Computed values

brownmillerite Al$_{2}$Ca$_{2}$O$_{5}$ was studied in HSE06, where its calculated least direct gap equals 5.30 eV.
Within r2SCAN+U, HfO$_{9}$V$_{3}$ (Cc) is found to have a calculated least direct gap of 0.83 eV.
As$_{2}$Se$_{2}$Te (Pmn2$_{1}$) was studied in HSE06, where its calculated least direct gap equals 2.45 eV.
ordered Sc$_{0.25}$Ga$_{0.75}$N (Cm) was studied in HSE06, where its calculated least direct gap equals 3.44 eV.
Within HSE06, Cr$_{5}$O$_{16}$P$_{4}$ (P$\bar{1}$) is found to have a calculated least direct gap of 2.89 eV, a density of 3.53 g/cm³ and an energy above competing phases of 22 meV/atom.
Within r²SCAN, As$_{7}$Cu$_{9}$La$_{2}$Mn$_{3}$ (P$\bar{6}$) is found to have a calculated least direct gap of 0.27 eV and a calculated band gap with spin-orbit coupling of 0.25 eV.
Within HSE06, CuO$_{6}$SeSr$_{2}$ (C2/m) is found to have a calculated least direct gap of 2.78 eV, a density of 5.91 g/cm³ and an energy above competing phases of 122 meV/atom.
thortveitite-type Ge$_{2}$O$_{7}$Sc$_{2}$ was studied in HSE06, where its calculated least direct gap equals 6.37 eV and its calculated band gap with spin-orbit coupling equals 6.34 eV.
Al$_{2}$MgS$_{2}$Se$_{2}$ (R$\bar{3}$m) was studied in HSE06, where its calculated least direct gap equals 3.29 eV and its calculated band gap with spin-orbit coupling equals 3.25 eV.
Within HSE06, Cu2InAlSe3S (P1) is found to have a calculated least direct gap of 1.59 eV and a calculated band gap with spin-orbit coupling of 1.55 eV.
NbNpO$_{4}$ (C2/c) was studied in r²SCAN, where its calculated least direct gap equals 0.81 eV.
KMnO4 (P21/c) (no spin) was studied in r2SCAN+rVV10, where its calculated least direct gap equals 2.28 eV.
Within HSE06, AsNiO$_{3}$ (P$\bar{3}$1m) is found to have a calculated least direct gap of 4.07 eV, a density of 4.81 g/cm³ and an energy above competing phases of 78 meV/atom.
Within HSE06, CuK$_{6}$O$_{8}$Si$_{2}$ (P$\bar{1}$) is found to have a calculated least direct gap of 3.82 eV.
NaO$_{4}$ScSn (Pmc2$_{1}$) was studied in HSE06, where its calculated least direct gap equals 4.62 eV.
Within HSE06, Cs2Pt3Se4 (Fmmm) is found to have a calculated least direct gap of 2.44 eV, a density of 7.04 g/cm³ and an energy above competing phases of -50 meV/atom.
Within HSE06, B$_{2}$Ba$_{2}$O$_{5}$ (P2$_{1}$/c) is found to have a calculated least direct gap of 5.79 eV.
Experiment gives OSr (Fm-3m) a smallest direct gap of 5.79 eV (NaCl structure, 2 K, at X) and a density of 5.009 g/cm³ (298 K). Within r2SCANh, B1 OSr is found to have a calculated least direct gap of 4.69 eV, a density of 5.03 g/cm³ and an energy above competing phases of -834 meV/atom.
Ni2In-type Rb2S (P63/mmc) was studied in HSE06, where its calculated least direct gap equals 2.99 eV.
Measurements on Ba2O6SbSc (Fm-3m) find a band gap of 4.2 eV (powder, diffuse reflectance). double perovskite Ba$_{2}$O$_{6}$SbSc was studied in HSE06, where its calculated least direct gap equals 5.49 eV.
AgSbTe (Pnma) was studied in HSE06, where its calculated least direct gap equals 0.14 eV.
Nb$_{3}$O$_{6}$Ti (R$\bar{3}$) was studied in HSE06, where its calculated least direct gap equals 1.54 eV.
Mg3SeS2 (P-3m1) was studied in HSE06, where its calculated least direct gap equals 3.83 eV.
C$_{6}$F$_{4}$O$_{2}$ (P2$_{1}$/c) was studied in HSE06, where its calculated least direct gap equals 2.77 eV.